## 6H-BaFeO₃ in P6₃/mmc
r2SCAN results
saturation magnetization: 0.62 T
P(EF): -100 %
measured: BaFeO3 (cubic perovskite, Pm-3m): saturation moment per atom = 0.7 μB (powder, in a saturating field, magnetisation)

## pyrochlore Lu₂V₂O₇
r2SCAN results
saturation magnetization: 0.19 T
P(EF): 100 %
measured: net moment = 0.176 μB/atom (at 5 K, by magnetisation measurements, on a polycrystal)

## Cu3Au-type MnPt₃
r2SCAN results
saturation magnetization: 0.89 T
P(EF): 22 %
measured: saturation magnetisation = 0.5 T (AuCu3 type, 293 K)

## tetragonal Sr₃Fe₂O₇ in I4/mmm
r2SCAN+U results
saturation magnetization: 0.62 T
P(EF): 100 %

## cubic Bi₁₂NiO₂₀ in I23
r2SCAN results
saturation magnetization: 0.088 T
P(EF): -100 %

## quadruple perovskite CaPd₃V₄O₁₂
r2SCAN results
saturation magnetization: 0.23 T
P(EF): 100 %

## monoclinic Co₃In₂O₈ in C2/m
r2SCAN results
saturation magnetization: 0.086 T
P(EF): -100 %

## rhombohedral NaV₃Br₈ in R3̄m
r2SCAN+U+rVV10 results
saturation magnetization: 0.30 T
P(EF): 100 %

## monoclinic Ba₆Pd₂Cu in C2/m
r2SCAN+rVV10 results
saturation magnetization: 0.017 T
P(EF): 28 %

## rhombohedral PaOIBr in R3m
r2SCAN+rVV10 results
saturation magnetization: 0.11 T
P(EF): 100 %

## monoclinic MgV₈O₂₀ in Pm
r2SCAN+rVV10 results
saturation magnetization: 0.066 T
P(EF): 100 %

## tetragonal FeSnRuO₆ in P4₂nm
r2SCAN results
saturation magnetization: 0.24 T
P(EF): -31 %